Computed values

Ni3CoSi8 in R-3m, uniaxial strain ε = -1% along [100]; GFN1-xTB (tight binding); volume per atom: 14.5 A^3/atom
CdMnSe2 in Cm, +2.25% uniaxial strain along [001]; PET-OMat-S (machine-learned potential); volume per atom: 27.9 A^3/atom
ruthenium diselenide in Pnnm; PBEsol; hole effective mass (harmonic mean over directions): 0.653 mₑ
FeRu in Pm-3m; PBEsol; total magnetic moment per atom: 1.47 Bohr magnetons per atom
ZrO2 in Pca21; PBEsol (remark: doubtful); electron band mass: 1.92 mₑ
In2SeS, sheet; LDA (remark: doubtful); ionization potential: 6.46 eV
Zn3CdS2Se2 in P3m1, pressurized to 6 GPa; Stillinger-Weber (force field); volume per atom: 20.9 A^3/atom
Ba8Sb4OH2 in I4/mmm, -2.4% biaxial strain in the (001) plane; PET-OMat-S (machine-learned potential); volume per atom: 33.9 A^3/atom
IGZO in R3m, (0001)-plane biaxial strain: +2.4%, cell clamped out of plane; PBE; mean nearest-neighbour distance: 2.038 Å; smallest first-neighbour distance of indium: 2.251 Å; longest center-to-vertex distance in the In coordination polyhedron: 2.257 Å
MnCr2As in I-4; PBE; lattice constant a: 9.323 Å; c-axis length: 4.757 Å
InGaTe2, sheet; MS2; formation enthalpy: -0.30 eV atom⁻¹
Sn3GeS8, free-standing 2D crystal, +2% uniaxial strain along the shortest lattice vector; PBE; calculated electronic band gap: 1.13 eV
Sc2YN3 in C2/m, ε = +1.5% along [010], all other strain components zero; LDA; mean nearest-neighbour distance: 2.257 Å; smallest first-neighbour distance of scandium: 2.231 Å; longest center-to-vertex distance in the Sc coordination polyhedron: 2.303 Å
Al2GaSb3 in I-4m2, uniaxial strain ε = -0.5% along [001]; PBEsol; hole effective mass (harmonic mean over directions): 0.119 mₑ; energy difference ΔE with respect to the unstrained lattice: 0.130 meV per atom; uniaxial stress σ (positive in tension): -0.271 GPa
AlGaInSb3 in P3m1; PET-OMat-S (machine-learned potential); B0: 42 GPa
BiAu2SbSe4 in Cc; PBE+D4 (remark: doubtful: it includes the strain energy of another functional's geometry); formation enthalpy: -0.02 eV atom⁻¹
Ni in I4/mmm; WC; total magnetic moment per atom: 0.60 Bohr magnetons per atom [lab value: Ni (Fm-3m): saturation moment per atom 0.6 μB (bulk)]
CoP2O4 in P42/mbc; PBE+U; lattice constant a: 8.338 Å; c-axis length: 5.487 Å
PbCu2MgTe4 in I-4; PET-MAD-S 1.6 (machine-learned potential); formation enthalpy: -0.37 eV atom⁻¹
Pd in Fm-3m, -1% biaxial strain in the (001) plane; PET-OMAD-S (machine-learned potential); volume per atom: 14.5 A^3/atom [lab value: unstrained Pd (Fm-3m): volume 14.75 Å³/atom (diffraction)]
SnSi7 in Pm; PBE; calculated electronic band gap: 0.16 eV
ZrHfSi2O8 in C222, uniaxial strain ε = +1% along [100]; PBE; energy difference ΔE with respect to the unstrained lattice: 0.628 meV per atom; uniaxial stress σ (positive in tension): 1.764 GPa
AlFeF5 in Immm; PBEsol; maximum local spin moment: 3.313 μB
sarcopside-type Ni3P2O8 in P21/c, +2% uniaxial strain along [010]; PBEsol (remark: doubtful); hole effective mass (harmonic mean over directions): 1.859 mₑ; maximum local spin moment: 1.615 μB; energy difference ΔE with respect to the unstrained lattice: 2.161 meV per atom